Task: estimate the r²SCAN+D4 result for Ba2CuTeO6 (space group C2/m).
Answer: volume 14 Å³/atom
Experimentally, Ba2CuTeO6 (I4/m) has a volume of 13.50 Å³/atom (diffraction).

Q: What does vdW-DF2 give for PbAg₇P₃S₁₂ (space group P2₁/c) (remark: it relaxed far from the starting structure)?
A: The volume is 25 Å³/atom.
In experiments on it, the volume is 21.37 Å³/atom (293 K, diffraction).

Task: estimate the optB88-vdW result for orthorhombic platinum monogermanide.
Answer: volume 17 Å³/atom
Experimentally, it has a volume of 16.14 Å³/atom (diffraction).

Q: What does r²SCAN, at 300 K with vibrations give for CoP (space group Pnma)?
A: The volume is 11 Å³/atom.
When it is measured, the volume is 11.66 Å³/atom (diffraction).

Task: estimate the MACE-MPA-0 (a learned potential that was trained on PBE), at its own relaxed structure and not DFT's result for orthorhombic chromium monoboride.
Answer: volume 8 Å³/atom
Experimentally, it has a volume of 8.55 Å³/atom (diffraction).

Q: What does optB86b-vdW give for olivine-type Mg₂GeSe₄?
A: The volume is 24 Å³/atom.

Task: estimate the r²SCAN+D3 result for BaNaP₃O₉ (space group P2₁2₁2₁).
Answer: volume 14 Å³/atom
In experiments on BaNaP3O9 (P212121), the volume is 14.02 Å³/atom (diffraction).

Q: What does revPBE give for CdCl2-type nickel iodide (remark: it relaxed far from the starting structure)?
A: The volume is 44 Å³/atom.